Within hybrid DFT (HSE06), Bi3O4Cl (#197) is found to have a theoretical band-gap energy of 3.50 eV. As measured, Bi3O4Cl (C2/c) has an optical gap of 2.79 eV (at an unstated temperature, on a powder).

Within hybrid DFT (HSE06), C4HB3N3 (#166) is found to have a theoretical band-gap energy of 2.89 eV.

Within DFT (r2SCAN), KCr20S32 (#10) is found to have a theoretical band-gap energy of 0.00 eV.

PbLa3Mo6O24 (P1) was studied in r²SCANh, where its theoretical band-gap energy equals 2.19 eV.